Computed values

With DD-r²SCANH, we obtain for ordered Sc0.5Al0.5N in P4/mmm ((001) plane strained biaxially by +2.4%) a calculated smallest direct gap of 1.916 eV. Calculations on RbMgCsF4 in I4mm (at the lattice parameters of RbMgTlF4) with DFT-HSE06 yield a calculated smallest direct gap of 8.866 eV. Calculations on Ga2Si2O7 in C2/m (at the lattice parameters of In2Si2O7) with DD-r²SCANH yield a calculated smallest direct gap of 5.222 eV. Calculations on CdZnIn4O8 in R3m ((0001) plane strained biaxially by -0.8%) with r²SCAN+rVV10 yield a calculated smallest direct gap of 0.977 eV. Calculations on KMgPCl6 in P312 ((10-10) plane strained biaxially by +2.4%) with DFT-HSE06 yield a calculated smallest direct gap of 4.166 eV. Calculations on MgZnO2 in P-6m2 (at 3 GPa) with WC yield a calculated smallest direct gap of 1.955 eV. As measured, MgZnO2 (alloy, P63mc) has a band gap of 4.5 eV (film). With DFT-PBEsol, we obtain for Cd3STe2 in Imm2 ((001) plane strained biaxially by -1%) a calculated smallest direct gap of 0.462 eV. With HISS+SOC, we obtain for Ag2SnSeTe2 in Cmc21 a calculated smallest direct gap of 0.637 eV. Calculations on Cu2PbGeCl6 in R-3 with GW (G0W0 from HSE06) yield a calculated smallest direct gap of 3.373 eV. Calculations on ordered Ga0.5Al0.5N in R-3m (P = 9 GPa) with DFT-HSE06 yield a calculated smallest direct gap of 4.267 eV. Calculations on 1T-SnSe2 in P-3m1 (+1.5% biaxial strain in the (0001) plane) with GW (G0W0 from HSE06) yield a calculated smallest direct gap of 1.686 eV. Experimentally, unstrained SnSe2 (CdI2 type, P-3m1) has a smallest direct gap of 1.97 eV (single crystal, 77 K, allowed direct transitions, optical absorption edge). With HISS+SOC, we obtain for barium monoaluminate (BaAl2O4) in I41/a a calculated smallest direct gap of 5.160 eV. Experimentally, BaAl2O4 (P63) has a band gap of 5.8 eV (approximate). Calculations on In2GeCl2Br2 in Immm with M08-HX yield a calculated smallest direct gap of 4.492 eV. Calculations on ordered Si0.5Ge0.5 in P21 (-2% [100] uniaxial strain) with GLLB-SC yield a calculated smallest direct gap of 1.340 eV. With HISS, we obtain for AgPS in Pnma (P = 3 GPa) a calculated smallest direct gap of 1.488 eV. Calculations on Sc2InYN4 in P4mm with DFT-HSE06 yield a calculated smallest direct gap of 1.421 eV. Calculations on CdHg4Zn3Te8 in P3m1 with HSE12s yield a calculated smallest direct gap of 0.692 eV. With B1WC, we obtain for GeTiO4 in P2/c a calculated smallest direct gap of 4.015 eV. With GW (G0W0 from r²SCAN), we obtain for barium cyanamide (BaCN2) in R-3m ((0001) plane strained biaxially by -0.5%) a calculated smallest direct gap of 5.803 eV. Calculations on SrHfO3 in C2/m with rev-vdW-DF2 yield a calculated smallest direct gap of 3.686 eV. In experiments on SrHfO3 (Pnma), the band gap is 6.1 eV (film, spectroscopic ellipsometry). With DFT-HSE06, we obtain for In3GaAl2P6 in Pmm2 a calculated smallest direct gap of 2.295 eV. Calculations on ZrSe2I2 in C2/m with evGW@r²SCAN yield a calculated smallest direct gap of 2.613 eV. Calculations on BiTeF in P3m1 with rVV10 yield a calculated smallest direct gap of 1.058 eV. Calculations on SrPbTeO6 in P312 with DFT-PBEsol yield a calculated smallest direct gap of 1.948 eV.